DFT results

In₈SeS₇ [P3m1, #156], under an applied pressure of 0.5 GPa
functional: PBE+D3(BJ)
calculated minimum direct band gap: 0.750 eV

GaAl6N7 [R3m], at 10 GPa
functional: PBE+D3
mh* (harmonic average over directions): 0.761 m₀

Mg₃InAlO₆ [R3m, #160]
functional: PBEsol
mh* (harmonic average over directions): 3.484 m₀

GaAl₂N₃ [Immm, #71]
functional: PBE
remark: without LO-TO splitting
highest phonon wavenumber at q = 0 (without LO–TO splitting): 630 cm-1

Na3Li3Sb2 [P3m1]
functional: RPBE
calculated band gap Eg: 0.9 eV

α-anhydrous cadmium sulfate, -1.5% uniaxial deformation along [001]
functional: MACE-MPA-0 (machine-learned potential)
average volume per atom: 13 Å³ per atom
lab value: unstrained CdSO4 (Pmn21): volume = 12.12 Å³/atom (diffraction)

TiTa2IrCo8 [Cm]
functional: PBE
average volume per atom: 12 Å³ per atom

Gd₂Rh₅C₄ [Fmmm, #69]
functional: PBE+U
E_form: 0.1 eV atom⁻¹

Pb₂TeS [Fmmm, #69]
functional: LDA
electronic density of states near the Fermi level (within about 0.2 eV): 0.303 states/eV per atom

ScInN2 [R-3m], -3.6% biaxial strain in the (0001) plane
functional: optB88-vdW
softest optical mode frequency at q = 0 (negative if unstable): 139.8 cm-1

Ca₃SnS [Pm3̄m, #221]
functional: PBE
density ρ: 3.000 g cm⁻³
mean nearest-neighbour (NN) spacing: 2.877 Å
lattice parameter along the a axis: 5.313 Å
⟨dNN⟩ (Sn site, 12-fold coordination): 3.757 Å

Ba₂CaIrO₆ [Fm3̄m, #225]
functional: LAK
highest spin magnetic moment among all atomic sites: 1.746 μ_B